Simulation summary

| crystal | space group | case | measured | theory | remark | result |
|---|---|---|---|---|---|---|
| 4H-zinc monosulfide | P6₃mc | bismuth substitutional on sulfur (site 2 of 2), 1 in 16 | undoped ZnS (4H, P63mc): band gap = 3.85 eV | r2SCAN+rVV10 | doubtful: the moment doesn't fit the electron count, so bands are partly filled on this k-mesh | calculated widest band gap in the vicinity of the Fermi level 0.760 eV; calculated energy gap between occupied and unoccupied states 0.000 eV |
| rhombohedral MgZn₇O₈ | R3m | cobalt substitutional on zinc (site 4 of 7), 1 in 21 | - | HISS | doubtful | calculated widest band gap in the vicinity of the Fermi level 3.195 eV |
| rhombohedral MoBiF₆ | R3̄ | neutral bismuth-site vacancy, 32-atom cell | - | HSE06 | doubtful | calculated widest band gap in the vicinity of the Fermi level 2.243 eV |
| monoclinic ZrTi₂GeO₈ | Cm | neutral titanium self-interstitial, 36-atom cell | - | LDA | - | calculated widest band gap in the vicinity of the Fermi level 1.472 eV; calculated energy gap between occupied and unoccupied states 0.254 eV |
| cubic magnesium dioxide (MgO₂) | Pa3̄ | boron substitutional on oxygen, 1 in 32 | MgO2 (Pa-3): optical gap = 4.41 eV (nanostructure, UV-Vis absorption) | LDA | - | calculated widest band gap in the vicinity of the Fermi level 1.916 eV; calculated energy gap between occupied and unoccupied states 0.000 eV |
| triclinic Sn₂Pb₁₉S₁₅Se₆ | P1 | close pair | - | r²SCAN | - | calculated widest band gap in the vicinity of the Fermi level 0.385 eV; calculated energy gap between occupied and unoccupied states 0.385 eV |
| orthorhombic Zn₇Se₆Te | Imm2 | neutral selenium-site vacancy (site 2 of 3), 28-atom cell | - | HSE06 | - | calculated widest band gap in the vicinity of the Fermi level 1.694 eV; calculated energy gap between occupied and unoccupied states 1.694 eV |
| cubic molybdenum(IV) oxide (MoO₂) | Fm3̄m | phosphorus substitutional on oxygen, 1 in 32 | - | HSEsol | - | calculated widest band gap in the vicinity of the Fermi level 1.872 eV; calculated energy gap between occupied and unoccupied states 0.000 eV; total spin moment per cell 31 Bohr magnetons |
| rhombohedral Ba₂BiTaO₆ | - | arsenic substitutional on tantalum, 1 in 4 | Ba2BiTaO6 (R-3): band gap = 3.2 eV (film, 40 nm, optical absorption) | HSE06 | - | calculated widest band gap in the vicinity of the Fermi level 1.661 eV; calculated energy gap between occupied and unoccupied states 1.661 eV |
| hexagonal Zn₃S₂Se | P6₃mc | neutral hydrogen interstitial, 48-atom cell | - | HSE06 | - | calculated widest band gap in the vicinity of the Fermi level 2.564 eV; calculated energy gap between occupied and unoccupied states 0.000 eV |
| monoclinic Zn₃In₂Ge₃N₈ | Pm | neutral nitrogen-site vacancy (site 2 of 8), 32-atom cell | - | HSE06 | doubtful | calculated widest band gap in the vicinity of the Fermi level 0.909 eV; total spin moment per cell 0.000 Bohr magnetons; maximum local spin moment 0.000 Bohr magnetons |
| rhombohedral Sn₂Ge₃Te₅ | R3m | - | - | mBJ | - | calculated widest band gap in the vicinity of the Fermi level 0.603 eV; calculated energy gap between occupied and unoccupied states 0.603 eV |
| orthorhombic Li₅CrCl₈ | Cmmm | - | - | LDA | - | calculated widest band gap in the vicinity of the Fermi level 1.764 eV; calculated energy gap between occupied and unoccupied states 1.764 eV |
| orthorhombic Al₅N₃O₃ | Pmm2 | neutral oxygen self-interstitial, 44-atom cell | - | HSE06 | - | calculated widest band gap in the vicinity of the Fermi level 4.957 eV; calculated energy gap between occupied and unoccupied states 4.957 eV |
| AgSe2NbO7 | Cmcm | - | band gap = 3.12 eV (powder, 295 K, diffuse reflectance) | DD-RSH-CAM | - | calculated widest band gap in the vicinity of the Fermi level 4.163 eV; calculated energy gap between occupied and unoccupied states 4.163 eV |
| tetragonal TaPO₅ | P4/nmm | neutral tantalum-site vacancy, 28-atom cell | - | DD-RSH-CAM | doubtful: the k-mesh, or the interpolation on it, may be too coarse | calculated widest band gap in the vicinity of the Fermi level 1.145 eV; calculated energy gap between occupied and unoccupied states 0.914 eV |
| sinoite (disilicon dinitride oxide) | - | antimony substitutional on oxygen, 25% Sb | - | HSE06 | - | calculated widest band gap in the vicinity of the Fermi level 2.256 eV; calculated energy gap between occupied and unoccupied states 1.238 eV; total spin moment per cell 1 Bohr magnetons |
| orthorhombic magnesium orthovanadate (Mg₃V₂O₈) | Cmce | antimony substitutional on magnesium (site 2 of 2), 1 in 6 | undoped Mg3V2O8 (Cmce): optical gap = 3.85 eV (fundamental absorption boundary, optical absorption) | PBEsol | doubtful | calculated widest band gap in the vicinity of the Fermi level 1.547 eV |
| MgCd2HgS4 | Pm | - | - | HSE06 | - | calculated widest band gap in the vicinity of the Fermi level 2.070 eV; calculated energy gap between occupied and unoccupied states 2.070 eV |
| monoclinic germanium(II) selenide (GeSe) | Cm | - | GeSe (Pnma): band gap = 1.0 eV (single crystal, optical absorption) | WC | - | calculated widest band gap in the vicinity of the Fermi level 0.584 eV; calculated energy gap between occupied and unoccupied states 0.584 eV |
| monoclinic RbTaP₂O₈ | C2/m | sulfur substitutional on oxygen (site 2 of 3), 1 in 24 | - | HSE06 | - | calculated widest band gap in the vicinity of the Fermi level 3.782 eV; calculated energy gap between occupied and unoccupied states 3.782 eV |
| orthorhombic In₂AlP₃ | C222 | - | - | MS2 | - | calculated widest band gap in the vicinity of the Fermi level 1.829 eV; calculated energy gap between occupied and unoccupied states 1.829 eV |
| orthorhombic PbTi₂SnO₆ | Amm2 | neutral hydrogen interstitial, 30-atom cell | - | r²SCAN | - | calculated widest band gap in the vicinity of the Fermi level 1.732 eV; calculated energy gap between occupied and unoccupied states 0.000 eV |
| orthorhombic Ga₆AlP₄As₃ | Imm2 | zinc substitutional on gallium (site 6 of 6), 1 in 12 | - | HSE06 | - | calculated widest band gap in the vicinity of the Fermi level 1.822 eV; calculated energy gap between occupied and unoccupied states 0.000 eV |
| tetragonal Cs₂TlTiBr₆ | I4/mmm | iodine substitutional on bromine, 1 in 18 | - | HSE06 | doubtful | calculated widest band gap in the vicinity of the Fermi level 2.445 eV |
| tetragonal HgZnO₂ | I4̄2d | silver substitutional on mercury, 1 in 8 | - | HSE06 | - | calculated widest band gap in the vicinity of the Fermi level 0.470 eV; calculated energy gap between occupied and unoccupied states 0.470 eV; total spin moment per cell 1 Bohr magnetons; maximum local spin moment 0.383 Bohr magnetons |
| beta-HgS | F-43m | O substituting for S, 3.7% O | HgS (F-43m): optical gap = 0.54 eV (film, absorption edge from transmission and reflection) | r2SCANh | - | calculated widest band gap in the vicinity of the Fermi level 0.281 eV; calculated energy gap between occupied and unoccupied states 0.281 eV |
| alpha-copper(II) orthovanadate | P1̄ | - | band gap = 2.18 eV (powder, diffuse reflectance) | SCAN+rVV10 | - | calculated widest band gap in the vicinity of the Fermi level 0.986 eV; calculated energy gap between occupied and unoccupied states 0.986 eV |
| AgSAsO | P21 | neutral Ag vacancy (site 2 of 2), 32-atom cell | - | HSE06 | - | calculated widest band gap in the vicinity of the Fermi level 2.437 eV; calculated energy gap between occupied and unoccupied states 0.000 eV |
| tetragonal Cd₂HgZnS₄ | P4̄m2 | - | - | RS-DDH | - | calculated widest band gap in the vicinity of the Fermi level 1.599 eV; calculated energy gap between occupied and unoccupied states 1.599 eV |
| triclinic Bi₂CN₁₇ | P1 | far pair | - | MS-PBEl | - | calculated widest band gap in the vicinity of the Fermi level 1.089 eV; calculated energy gap between occupied and unoccupied states 0.656 eV |
| orthorhombic CaInAlS₄ | Cmcm | neutral antisite indium on the aluminum sublattice, 28-atom cell | - | GW (G0W0 from r2SCAN) | - | calculated widest band gap in the vicinity of the Fermi level 3.056 eV; calculated energy gap between occupied and unoccupied states 3.056 eV |